First-principles data

Calculations on PdCu [Pmmn] with DFT (r2SCAN) (remark: doubtful: the average over energy may be far from the value at the Fermi level itself, and can even change the other way) yield a D(E) averaged from about 0.2 eV below to about 0.2 eV above E_F of 0.514 states/eV per atom.
With MACE-MPA-0 (machine-learned potential), we obtain for Y2Zn17 [R-3m] a volume per atom of 16.0 Å³/atom. Measurements on Y2Zn17 (R-3m) find a volume of 16.07 Å³/atom (diffraction).